Simulation summary

compound	space group	system	method	remark	result	expt.
ordered Mg$_{0.5}$Cd$_{0.5}$Te	I-42d	-	WC	-	mean atomic volume 34.2 A^3/atom	-
Mo$_4$S$_3$Se$_4$Te	Cm	-	DFT (LDA)	-	computed E$_{gap}$ 0.56 eV	-
4H-SiC	P63mc	-	DFT-PBEsol	-	energy relative to the R3m phase -0.48 meV atom⁻¹	-
WC3O8	C2	at 8 GPa	DFT-PBEsol	-	mean atomic volume 8.7 A^3/atom	-
ScGaAl$_2$O$_6$	R3	-	SevenNet-0 (machine-learned potential)	-	C$_{44}$ 92.76 GPa	-
PtSSe	Cm	-	DFT-r2SCAN	-	computed E$_{gap}$ 0.00 eV	-
zirconium silicate	P-4m2	-	LAK	-	computed smallest valence-to-conduction band gap at the same k-point 3.433 eV	-
Pb2Hg2S3Se	P3m1	-	DFT-PBEsol	-	cell parameter a 4.267 Å; lattice constant c 15.47 Å; density 6.744 g/cm^3; average nearest-neighbour interatomic distance 2.663 Å; minimum distance from Se to its nearest neighbors 2.632 Å; longest center-to-vertex distance in the Se coordination polyhedron 2.632 Å	-
ScInSe$_2$Te	-	two-dimensional structure	PET-OMAD-S (machine-learned potential)	-	min. optical phonon freq. at Γ (imag. as negative) 19.92 1/cm	-
HfZr$_2$TiO$_8$	Pm	-0.5% (010) biaxial strain	DFT-PBE	-	longest center-to-vertex distance in the Zr coordination polyhedron 2.333 Å; ε$_{zz}$ (z normal to the (010) plane) 0.360 %	-
NaAgClBr	R3m	+3% (0001) biaxial strain	DFT-PBEsol	-	E(ε) − E(0) 5.006 meV atom⁻¹; mean in-plane normal stress in the tension-positive convention 1.221 GPa	-
Na$_4$Mg$_2$SeS$_3$	Fmm2	+4.5% strain applied along the [010] axis	PBE0@PBE	-	computed smallest valence-to-conduction band gap at the same k-point 4.158 eV	-
SbAl3PAs3	Pm	-	DFT-PBEsol	-	mean atomic volume 23.3 A^3/atom	-
Cu2AsBr	P3m1	-3% [11-20] uniaxial strain	DFT-r2SCAN	-	N(E) within ~0.2 eV of E$_F$ 0.294 states/eV per atom; mean Fermi speed 5.825 10⁵ m/s	-
PtPdSe2S2	P21/c	+1.6% biaxial strain in the (001) plane, other dimensions held	DFT-PBEsol	doubtful: the k-points may have missed a band edge, or a crossing of bands	electron band mass 0.83 mₑ	-
InGaN2	Cm	-1.5% uniaxial strain along [001]	GFN1-xTB (tight binding)	-	E(ε) − E(0) 1.438 meV atom⁻¹; longitudinal stress in uniaxial tension (+) or compression (−) -2.068 GPa	-
Y2ScAlN4	R-3m	-	DFT-PBEsol	-	density 5.289 g/cm^3; average nearest-neighbour interatomic distance 2.256 Å; cell parameter a 3.251 Å; lattice constant c 31.47 Å; average Al-site bond length (6 nearest neighbors) 2.179 Å	-
Ca2FeNiO6	P4/mmm	-	DFT-PBEsol	-	density 4.729 g/cm^3; average nearest-neighbour interatomic distance 1.988 Å; cell parameter a 3.726 Å; lattice constant c 7.351 Å; average Fe-site bond length (6 nearest neighbors) 1.850 Å	-
YBi$_2$Pb	P4/mmm	-	BLYP	doubtful: it relaxed to a cell whose proportions differ from the given one's by over 8%	formation energy per atom -0.27 eV per atom	-
iron(III) tantalate	P2$_1$/c	-	PET-OMat-S (machine-learned potential)	-	VRH shear modulus G 64.68 GPa; Hill Young's modulus E$_H$ 174.5 GPa; ν (Hill average) 0.349; isotropic aggregate V$_P$ 6.207 km s⁻¹; shear sound speed (polycrystalline) 2.992 km s⁻¹; Debye temperature Θ$_D$ from the average sound velocity 443.3 K	-
NaPt4Sb2	R-3m	-	DFT-PBEsol	doubtful	N(E) within ~0.2 eV of E$_F$ 0.513 states/eV per atom	-
MnFe$_3$	P2/m	-	MACE-MPA-0 (machine-learned potential)	without LO-TO splitting	highest phonon wavenumber at q = 0 (without LO–TO splitting) 227 1/cm	-
CsNbWO$_6$	Imma	-	DFT-PBEsol	-	longest center-to-vertex distance in the Cs coordination polyhedron 3.764 Å	-
ZnSiTe$_3$	-	two-dimensional structure	MACE-MPA-0 (machine-learned potential)	-	min. optical phonon freq. at Γ (imag. as negative) -34.15 1/cm	-
CaCl2-type CaBr2	Pnnm	-	DFT (LDA)	doubtful: it includes the strain energy of another functional's geometry	formation energy per atom -2.35 eV per atom	formation enthalpy = -682.8 kJ/mol
lead metasilicate	Pm-3m	lattice fixed to that of PbGeO$_3$	DFT-r2SCAN	-	B$_0$ 137 GPa	unstrained PbSiO3 (P2/c): bulk modulus = 52 GPa (synchrotron X-ray diffraction in a diamond anvil cell with helium)
ordered Sc$_{0.5}$Ga$_{0.5}$N	R-3m	-1% (0001) biaxial strain	DFT-PBEsol	without LO-TO splitting	highest phonon wavenumber at q = 0 (without LO–TO splitting) 652 1/cm	-
LiSbTi$_2$S$_6$	R3	+1.5% strain applied along the [0001] axis	GW (G0W0@PBE)	-	computed E$_{gap}$ 1.31 eV	-
WReS$_2$Se$_2$	P3m1	-	LDA+SOC	-	N(E) within ~0.2 eV of E$_F$ 0.489 states/eV per atom	-
zinc-blende mercury selenide	F-43m	+2.4% (001) biaxial strain	Stillinger-Weber (force field)	-	E(ε) − E(0) 6.030 meV atom⁻¹; mean in-plane normal stress in the tension-positive convention 1.406 GPa	-
WGeO4	Pnna	-0.5% biaxial strain in the (010) plane	PET-OMAD-S (machine-learned potential)	-	mean atomic volume 12.9 A^3/atom	-
Sc$_2$GaP$_3$	P-6m2	-	DFT-PBEsol	-	N(E) within ~0.2 eV of E$_F$ 0.239 states/eV per atom	-